First-principles data

At the DFT-HSE06 level, orthorhombic Al2 Ge1 Mg1 N4 (Pmn2_1, No. 31) shows a calculated band gap of 4.87 eV.

At the HSE06+D3 level, wurtzite BAs shows a calculated band gap of 1.73 eV. Experiment gives BAs (cubic (zinc blende), F-43m) a band gap of 1.82 eV (single crystal, 300 K, UV-visible absorption).

At the DFT-HSE06 level, orthorhombic Ba1 Li1 Se3 Y1 (Cmcm, No. 63) shows a calculated band gap of 2.28 eV.

At the DD-r2SCANH with spin-orbit coupling level, NaYO2 (R-3m) shows a calculated band gap of 7.60 eV.

According to HSE06+D3, orthorhombic In1 S3 Sm1 (Pnma, No. 62) (remark: 4f levels left out) has a calculated band gap of 1.69 eV.

According to DFT-HSE06, dimorphite (As4S3) (Pnma, No. 62) has a calculated band gap of 2.79 eV.

At the DFT-HSE06 level, tetragonal As4 Ga2 Si1 Zn1 (I-4, No. 82) shows a calculated band gap of 1.37 eV.

According to DFT-HSE06, rhombohedral As1 P7 (R3, No. 146) has a calculated band gap of 1.39 eV.

At the DFT-r2SCAN level, Nd2Zn6PbGe2 (Amm2) (remark: 4f levels left out) shows a calculated band gap of 0.00 eV.

At the DFT-HSE06 level, tetragonal O4 Sr1 W1 (I4_1/amd, No. 141) shows a calculated band gap of 6.15 eV.

According to DFT-r2SCAN, trigonal Ag2 F4 Li3 (P3m1, No. 156) has a calculated band gap of 0.00 eV.

According to DD-r2SCANH with spin-orbit coupling, hexagonal Ca1 O3 Te1 (P6_3mc, No. 186) has a calculated band gap of 7.22 eV.

At the DFT-HSE06 level, tetragonal Mn1 Se2 Zn1 (P-4m2, No. 115) shows a calculated band gap of 2.74 eV.

According to r2SCAN+rVV10, orthorhombic Pb1 S3 Sn1 (Pnma, No. 62) has a calculated band gap of 1.20 eV. In the lab, Pb1 S3 Sn1 (Pnma) shows a band gap of 1.05 eV (orthorhombic).

At the DD-r2SCANH with spin-orbit coupling level, BaTiO(BO3)F (P63) shows a calculated band gap of 7.41 eV.

At the DFT-HSE06 level, tetragonal Hg1 Pd1 Pt2 S4 (P4_2/mmc, No. 131) shows a calculated band gap of 0.86 eV.

According to r2SCAN+rVV10, trigonal O12 Sb3 Sn1 Tl2 (P312, No. 149) has a calculated band gap of 0.00 eV.

According to DFT-HSE06, orthorhombic I2 Sb4 Sr1 Te6 (C222_1, No. 20) has a calculated band gap of 1.13 eV.

According to DFT-HSE06, Ge3P4 (Pnma) has a calculated band gap of 1.20 eV.

According to DFT-HSE06, orthorhombic S1 Se1 Si1 (Pmmn, No. 59) has a calculated band gap of 1.48 eV.

At the an optimally tuned hybrid with spin-orbit coupling level, tetragonal Be1 Te2 Zn1 (P-4m2, No. 115) shows a calculated band gap of 2.64 eV.

According to r2SCAN+rVV10, MgAl4 (P-3m1) has a calculated band gap of 0.00 eV.

According to DFT-HSE06, trigonal Ga1 Na1 Te2 (P3m1, No. 156) has a calculated band gap of 0.00 eV.

At the DFT-r2SCAN level, monoclinic As1 Cs2 O6 Sb1 Sr2 (P2_1, No. 4) shows a calculated band gap of 3.75 eV.